First-principles data

compound & symmetry & system & theory & remark & computed band gap [eV] & observed \\
\hline
Ba3LaY3O9 & R3 & - & HISS+SOC & - & 5.70 & - \\
Ge1 Mg1 N2 & #160 & uniaxial strain ε = +0.5% along [0001] & rev-vdW-DF2 & doubtful: the gap is so narrow that the bands may be crossed or inverted & 0.13 & Ge1 Mg1 N2 (Pna21): band gap = 4.28 eV (film, optical transmittance) \\
Ni1 Si1 Sn2 Sr1 & #107 & - & HSE12s & - & 0.00 & - \\
Al1 C1 Hf2 & #160 & constrained to the Hf2GaC lattice & HSE03 & - & 0.00 & - \\
chalcopyrite ZnSnP2 & I-42d & - & rMS-RPBEl & - & 1.04 & band gap = 1.66 eV (298 K, direct) \\
ordered SrBr0.75Cl1.25 & #6 & - & HSE & - & 6.16 & - \\
Ag1 As4 Li3 Sr4 & #121 & - & HSE & - & 1.22 & - \\
Al2 B2 Ga1 N5 & #44 & under 8 GPa pressure & TASK & - & 3.88 & - \\
C1 N2 Ti1 V2 & #8 & - & rev-vdW-DF2 & - & 0.00 & - \\
Al1 As3 Ga4 N2 & #160 & +1% (0001) biaxial strain, out-of-plane dimension fixed & optB86b-vdW & - & 0.00 & - \\
RhNiCuAl3 & Amm2 & - & r²SCAN & - & 0.00 & - \\
Bi1 O12 Y6 & #148 & uniaxial strain ε = -1.6% along [0001] & HSE & - & 0.00 & - \\
Ca1 Ge2 Zn1 & #166 & - & HSE & - & 0.00 & - \\
As2 Ga2 In1 P1 & #156 & - & r²SCAN+D3(BJ) & - & 0.47 & - \\
AlB4N5 & Imm2 & at 6 GPa & GGA-PBEsol & - & 3.08 & - \\
wulfenite (PbMoO4) & - & - & LDA & - & 2.63 & - \\
F2 Mn2 O1 Sr2 Te2 & #139 & uniaxial strain ε = -1.5% along [110] & sX-LDA & - & 2.73 & - \\
Ge1 In1 Sb2 & #166 & - & HISS & - & 0.00 & - \\
Ba2 Ca2 Ge1 S8 Si1 & #6 & - & r²SCAN+rVV10 & - & 2.94 & - \\
Sn4ZnPbS2Te4 & Cm & - & r²SCAN0 & - & 1.32 & - \\
MnCo5P & P4/mmm & - & AM05 & - & 0.00 & - \\
Ga5 In1 P1 Sb5 & #156 & - & HSE & - & 0.00 & - \\
Au2 Sb1 Te1 & #38 & - & HSE & - & 0.00 & - \\
La2 Lu1 O3 & #164 & - & WC & - & 0.00 & - \\
Hg1 Pb1 S1 & #156 & - & rVV10 & doubtful: the gap is so narrow that the bands may be crossed or inverted & 0.08 & - \\
Fe1 Pd1 Pt2 & #123 & under uniaxial strain of +1.5% in the [110] direction, other dimensions fixed & HSE & - & 0.00 & - \\
I1 Mg1 S2 Sb1 & #12 & - & HSE & - & 1.96 & - \\
Ru1 Te1 Ti1 & #216 & - & QSGW & - & 1.41 & - \\
ordered In0.25Ga0.75N & #160 & - & HSE & - & 1.72 & In0.25Ga0.75N (alloy, wurtzite, P63mc): band gap = 2.71 eV (film, spectroscopic ellipsometry) \\
Cl3 K2 Tl1 & #71 & - & HSE & - & 4.91 & - \\
IrCu3 & Pmmm & on the lattice of IrRh3 & WC & - & 0.00 & - \\
MgSc2HfN4 & P2/m & +3% uniaxial strain along [100] & HSE & - & 0.66 & - \\